DFT results

Compound & Symmetry & Case & Method & Remark & Atomic volume [Å^3/atom] & expt. \\
\hline
HgHfPd & P4/nmm & - & BEEF-vdW & - & 21 & - \\
Cd2MgHg2ZnS6 & Cm & - & GGA-PBEsol & - & 24 & - \\
Ge2Sn3S7Se3 & P3m1 & - & HSE06+D3(BJ) & - & 21 & - \\
SrCaMgN6C6O6 & R3, rhombohedral & - & GGA-PBEsol & - & 10 & - \\
cuprite copper(I) oxide & - & - & r²SCAN0 & - & 13 & volume 12.96 Å³/atom (diffraction) \\
krypton & P63/mmc, hexagonal & at 3 GPa & HSE06+D3 & - & 35 & - \\
RbKTl2S2 & Pm, monoclinic & - & SevenNet-0 (machine-learned potential) & doubtful: it relaxed to a cell whose proportions differ from the given one's by over 8% & 36 & - \\
Hf3SnO8 & P-43m & - & r²SCAN & - & 11 & - \\
cubic strontium ferrate(IV) & - & - & SevenNet-0 (machine-learned potential) & - & 12 & - \\
BeZn2Se2Te & P3m1, trigonal & - & PET-OMAD-S (machine-learned potential) & - & 22 & - \\
Hg4ZnSe2Te3 & R3m, rhombohedral & - & r²SCAN & - & 32 & - \\
AgIrCu & P4/nmm, tetragonal & - & GGA-PBEsol & - & 14 & - \\